Calculated properties

Formula & Space group & Case & Theory & Remark & Result & expt. \\
\hline
zinc-blende GaN & F-43m & (001) biaxial strain, ε = +2% & PET-MAD-S 1.6 (machine-learned potential) & - & energy relative to the unstrained cell 7.280 meV/atom; mean in-plane stress, positive in tension 4.958 GPa & - \\
orthorhombic DyNi2As4 & Fddd & - & DFT-PBE & - & volume 19.4 Å³ per atom & - \\
trigonal LiCaAlF6 & P-31c & (0001) in-plane biaxial strain of +1.5%, no out-of-plane cell relaxation & DFT-PBEsol & - & calculated smallest direct gap 7.619 eV & unstrained LiCaAlF6 (P-31c): band gap 12.65 eV (single crystal, synchrotron VUV reflection and luminescence excitation spectra) \\
cubic ZrCo2 & Fd-3m & - & DFT-r2SCAN & without LO-TO splitting & top optical phonon 304 cm⁻¹ & - \\
antiperovskite Sc3InN & - & - & SCAN & - & density of states within about 0.2 eV of the Fermi level 0.458 states/eV per atom & - \\
MnBr2 & - & sheet, +1.5% biaxial strain in its plane & DFT-r2SCAN & - & ionization potential 6.63 eV & - \\
monoclinic HgPSe3 & C2/m & (001) biaxial strain, ε = +2% & PBE+D3(BJ) & - & longest distance from Se to its first shell of neighbours 2.220 Å; strain normal to the (001) plane -1.426 % & - \\
trigonal ordered WVS3.5Te0.5 & P3m1 & - & PBE+D3(BJ) & - & density 6.432 g/cm³; mean distance to the nearest neighbour 2.407 Å; lattice constant a 3.194 Å; lattice constant c 24.01 Å; mean distance from the W site to its first shell of neighbours 2.406 Å & - \\
Ge3Si2C3 & P3m1 & - & DFT-r2SCAN & - & density of states within about 0.2 eV of the Fermi level 0.118 states/eV per atom & - \\
monoclinic B4N3P & Cm & (001) biaxial strain, ε = -1.5% & DFT-PBEsol & - & hole mass (harmonic mean over directions) 0.319 m_e; energy relative to the unstrained cell 7.204 meV/atom; mean in-plane stress, positive in tension -10.69 GPa & - \\
orthorhombic TbNiAl3 & Pnma & - & DFT-PBE & - & lattice constant a 8.163 Å; lattice constant b 4.047 Å; lattice constant c 10.66 Å & a = 8.148 Å (polycrystal, X-ray powder diffraction, on the paper's own axes) \\
Cd6S5Se & P3m1 & +1.6% biaxial strain in the (10-10) plane & DFT-PBEsol & - & calculated smallest direct gap 0.578 eV & - \\